{"formula": "ScInAlN3", "sg": "P3m1", "xc": "MACE-MPA-0+D3(BJ) (machine-learned potential)", "bulk modulus [GPa]": 221}
{"formula": "Zn2SnGeO6", "sg": "R3", "xc": "rigid-ion Morse (force field)", "bulk modulus [GPa]": 165}
{"formula": "fluorite-type tin dioxide", "sg": "Fm-3m", "xc": "rigid-ion Morse (force field)", "bulk modulus [GPa]": 233, "expt.": "SnO2 (cassiterite (rutile structure), P42/mnm): bulk modulus 212.3 GPa (298 K, adiabatic)"}
{"formula": "t-tellurium", "xc": "PBE+D3", "bulk modulus [GPa]": 31, "expt.": "bulk modulus 23 GPa (298 K, isothermal)"}
{"formula": "MnCoPdNi", "sg": "Pmmm", "xc": "MACE-MPA-0 (machine-learned potential)", "bulk modulus [GPa]": 159}
{"formula": "Ge3Si", "sg": "P-4m2", "xc": "PBEsol", "bulk modulus [GPa]": 75}
{"formula": "PtAgCu3", "sg": "Cm", "xc": "EAM (force field)", "bulk modulus [GPa]": 113}
{"formula": "MgS", "sg": "F-43m", "xc": "PBE", "bulk modulus [GPa]": 55, "expt.": "MgS (Fm-3m): bulk modulus 78.9 GPa"}
{"formula": "LaAgSb2", "sg": "P4/nmm", "xc": "PBEsol", "bulk modulus [GPa]": 71, "expt.": "bulk modulus 67.5 GPa (tetragonal ZrCuSiAs-type, powder, 300 K, synchrotron XRD under pressure)"}
{"formula": "Cd2MgS2Se", "sg": "P3m1", "xc": "PBE", "bulk modulus [GPa]": 51}
{"formula": "Ga2AlAsSb2", "sg": "Imm2", "xc": "PET-OMat-S (machine-learned potential)", "bulk modulus [GPa]": 50}
{"formula": "TaCr5N6", "sg": "P-6m2", "xc": "PET-OMat-S (machine-learned potential)", "bulk modulus [GPa]": 349}